Calculated properties

compound	symmetry	case	theory	result	observed
Mg4Bi2O	I4/mmm	-	DFT-r2SCAN	theoretical density 6.250 g cm⁻³; mean nearest-neighbour distance 2.415 angstrom; lattice parameter a 4.396 angstrom; unit-cell parameter c 14.61 angstrom; mean first-shell distance at the Mg site 2.195 angstrom	-
triclinic SrLa2Al2Ge4	P-1	ordered, space group P-1	DFT-r2SCAN	theoretical density 5.574 g cm⁻³; mean nearest-neighbour distance 2.731 angstrom; lattice parameter a 6.311 angstrom; cell parameter along the b axis 8.593 angstrom; unit-cell parameter c 8.980 angstrom	-
cubic strontium hexaboride	Pm-3m	uniaxially strained by -0.75% along [110]	DFT-r2SCAN	theoretical density 3.454 g cm⁻³; mean nearest-neighbour distance 1.895 angstrom; minimum first-shell distance around B 1.699 angstrom; longest center-to-vertex distance in the B coordination polyhedron 1.759 angstrom; mean transverse normal strain 0.179 %	unstrained SrB6 (Pm-3m): density = 3.39 g/cm³ (288 K)
Cs3SO4H	P-43m	-	DFT-HSE06	theoretical density 3.793 g cm⁻³; mean nearest-neighbour distance 2.155 angstrom; lattice parameter a 6.010 angstrom; average distance from the H site to its 6 nearest neighbors 3.005 angstrom	-
FePd6Sb	P4/mmm	-	DFT-PBEsol	theoretical density 11.34 g cm⁻³; mean nearest-neighbour distance 2.718 angstrom; lattice parameter a 3.917 angstrom; unit-cell parameter c 7.787 angstrom; average distance from the Pd site to its 12 nearest neighbors 2.765 angstrom	-
hexagonal RhAl3	P63/mmc	-	DFT-r2SCAN	theoretical density 5.036 g cm⁻³; mean nearest-neighbour distance 2.501 angstrom; lattice parameter a 4.253 angstrom; unit-cell parameter c 7.739 angstrom; average distance from the Rh site to its 11 nearest neighbors 2.654 angstrom	-
Nb3Ni4	I4/mmm	-	DFT-r2SCAN	theoretical density 8.845 g cm⁻³; mean nearest-neighbour distance 2.582 angstrom; lattice parameter a 3.155 angstrom; unit-cell parameter c 19.37 angstrom; mean first-shell distance at the Ni site 2.708 angstrom	-
tetragonal KCd4Bi3	P4/mmm	-	DFT-r2SCAN	theoretical density 7.116 g cm⁻³; mean nearest-neighbour distance 3.105 angstrom; lattice parameter a 4.794 angstrom; unit-cell parameter c 11.33 angstrom; average distance from the K site to its 20 nearest neighbors 4.293 angstrom	-
monoclinic Al3CdBi	P21/m	-	DFT-PBEsol	theoretical density 6.423 g cm⁻³; mean nearest-neighbour distance 2.857 angstrom; lattice parameter a 4.061 angstrom; cell parameter along the b axis 4.069 angstrom; unit-cell parameter c 12.59 angstrom; conventional unit-cell parameter β 90.59 °	-
tetragonal Li2MgSiTe4	I-4	-	DFT-PBEsol	theoretical density 3.970 g cm⁻³; mean nearest-neighbour distance 2.613 angstrom; lattice parameter a 6.391 angstrom; unit-cell parameter c 11.81 angstrom; average distance from the Si site to its 4 nearest neighbors 2.522 angstrom	-
tetragonal Ag2Rh5	I4/mmm	-	DFT-r2SCAN	theoretical density 11.80 g cm⁻³; mean nearest-neighbour distance 2.671 angstrom; lattice parameter a 2.720 angstrom; unit-cell parameter c 27.78 angstrom; mean first-shell distance at the Rh site 2.784 angstrom	-
monoclinic AgCdInSe3	Cm	ordered, space group Cm, 57% unlike pairs	DFT-HSE06	theoretical density 5.541 g cm⁻³; mean nearest-neighbour distance 2.601 angstrom; lattice parameter a 7.512 angstrom; cell parameter along the b axis 12.96 angstrom; unit-cell parameter c 7.509 angstrom; conventional unit-cell parameter β 110.3 °	-
cubic sodium thioarsenate	I-43m	-	DFT-HSE06	theoretical density 2.541 g cm⁻³; mean nearest-neighbour distance 2.444 angstrom; lattice parameter a 7.085 angstrom; average distance from the Na site to its 4 nearest neighbors 2.895 angstrom	-
trigonal ordered MgS0.5Se0.5	P3m1	-	DFT-r2SCAN	theoretical density 2.724 g cm⁻³; mean nearest-neighbour distance 2.480 angstrom; lattice parameter a 4.117 angstrom; unit-cell parameter c 6.631 angstrom; average distance from the Mg site to its 4 nearest neighbors 2.511 angstrom	-
BeHg3S2Se2	R3m	-	DFT-PBEsol	theoretical density 7.179 g cm⁻³; mean nearest-neighbour distance 2.406 angstrom; lattice parameter a 4.057 angstrom; unit-cell parameter c 40.55 angstrom; average distance from the Hg site to its 4 nearest neighbors 2.570 angstrom	-
TiV2N	P4/nmm	-	DFT-r2SCAN	theoretical density 5.851 g cm⁻³; mean nearest-neighbour distance 2.117 angstrom; lattice parameter a 3.022 angstrom; unit-cell parameter c 10.18 angstrom; average distance from the Ti site to its 5 nearest neighbors 2.121 angstrom	-
tetragonal MoRh2Ga	I4/mmm	-	DFT-r2SCAN	theoretical density 10.84 g cm⁻³; mean nearest-neighbour distance 2.708 angstrom; lattice parameter a 3.880 angstrom; unit-cell parameter c 7.560 angstrom; average distance from the Mo site to its 12 nearest neighbors 2.720 angstrom	-
trigonal In4Al2P5As	P3m1	-	DFT-r2SCAN	theoretical density 4.232 g cm⁻³; mean nearest-neighbour distance 2.475 angstrom; lattice parameter a 4.090 angstrom; unit-cell parameter c 20.12 angstrom; average distance from the Al site to its 4 nearest neighbors 2.444 angstrom	-
Rb2CaSe2O8	R-3m	-	DFT-HSE06	theoretical density 3.974 g cm⁻³; mean nearest-neighbour distance 1.864 angstrom; lattice parameter a 5.736 angstrom; unit-cell parameter c 21.86 angstrom; average distance from the Ca site to its 6 nearest neighbors 2.530 angstrom	-
cubic Sc3Al	Pm-3m	-	DFT-r2SCAN	theoretical density 3.100 g cm⁻³; mean nearest-neighbour distance 3.130 angstrom; lattice parameter a 4.426 angstrom; average distance from the Al site to its 12 nearest neighbors 3.130 angstrom	-
rhombohedral Pt3Zn4	R-3m	-	DFT-r2SCAN	theoretical density 13.10 g cm⁻³; mean nearest-neighbour distance 2.536 angstrom; lattice parameter a 4.280 angstrom; unit-cell parameter c 20.30 angstrom; mean first-shell distance at the Pt site 2.736 angstrom	-
monoclinic In2SnF6	C2/m	-	DFT-PBEsol	theoretical density 4.718 g cm⁻³; mean nearest-neighbour distance 2.102 angstrom; lattice parameter a 6.862 angstrom; cell parameter along the b axis 7.603 angstrom; unit-cell parameter c 6.654 angstrom; conventional unit-cell parameter β 110.3 °	-
orthorhombic AlNbRu4Co2	Pmm2	-	DFT-r2SCAN	theoretical density 10.06 g cm⁻³; mean nearest-neighbour distance 2.618 angstrom; lattice parameter a 3.734 angstrom; cell parameter along the b axis 3.755 angstrom; unit-cell parameter c 7.559 angstrom; average distance from the Al site to its 12 nearest neighbors 2.662 angstrom	-
tetragonal V2NbGa2	P4/mbm	-	DFT-r2SCAN	theoretical density 7.456 g cm⁻³; mean nearest-neighbour distance 2.505 angstrom; lattice parameter a 6.781 angstrom; unit-cell parameter c 3.238 angstrom; average distance from the V site to its 6 nearest neighbors 2.585 angstrom	-
monoclinic SnHg2STe2	C2/m	-	DFT-r2SCAN	theoretical density 8.076 g cm⁻³; mean nearest-neighbour distance 2.826 angstrom; lattice parameter a 7.424 angstrom; cell parameter along the b axis 12.72 angstrom; unit-cell parameter c 7.398 angstrom; conventional unit-cell parameter β 108.2 °	-
monoclinic FeMnO3	P21/m	-	DFT-PBEsol	theoretical density 5.170 g cm⁻³; mean nearest-neighbour distance 1.928 angstrom; lattice parameter a 5.204 angstrom; cell parameter along the b axis 2.872 angstrom; unit-cell parameter c 6.963 angstrom; conventional unit-cell parameter β 101.4 °	FeMnO3 (bixbyite, Ia-3): density = 4.945 g/cm³
trigonal Ir2NiSi2	P3m1	-	DFT-r2SCAN	theoretical density 11.10 g cm⁻³; mean nearest-neighbour distance 2.404 angstrom; lattice parameter a 3.738 angstrom; average distance from the Ir site to its 8 nearest neighbors 2.497 angstrom	-
hexagonal NdRh6Ge4	P-6m2	-	DFT-r2SCAN	theoretical density 10.18 g cm⁻³; mean nearest-neighbour distance 2.537 angstrom; lattice parameter a 7.164 angstrom; unit-cell parameter c 3.864 angstrom; average distance from the Nd site to its 12 nearest neighbors 3.141 angstrom	a = 7.144 Å (single crystal, single-crystal X-ray diffraction)
Mg3ZnSeS2Te	C2	-	DFT-HSE06	theoretical density 3.379 g cm⁻³; mean nearest-neighbour distance 2.485 angstrom; lattice parameter a 8.258 angstrom; cell parameter along the b axis 23.31 angstrom; unit-cell parameter c 5.873 angstrom; conventional unit-cell parameter β 134.7 °	-
tetragonal Ni3Co4Ga	P4/mmm	-	DFT-PBEsol	theoretical density 9.317 g cm⁻³; mean nearest-neighbour distance 2.408 angstrom; lattice parameter a 4.874 angstrom; unit-cell parameter c 3.612 angstrom; average distance from the Ni site to its 8 nearest neighbors 2.462 angstrom	-
SrZrSeO6	P312	-	DFT-HSE06	theoretical density 4.681 g cm⁻³; mean nearest-neighbour distance 1.914 angstrom; lattice parameter a 5.240 angstrom; unit-cell parameter c 5.279 angstrom; average distance from the Se site to its 6 nearest neighbors 1.797 angstrom	-
Nb7Mn	I4/mmm	-	DFT-PBEsol	theoretical density 8.844 g cm⁻³; mean nearest-neighbour distance 2.764 angstrom; lattice parameter a 4.530 angstrom; unit-cell parameter c 12.91 angstrom; average distance from the Mn site to its 8 nearest neighbors 2.747 angstrom	-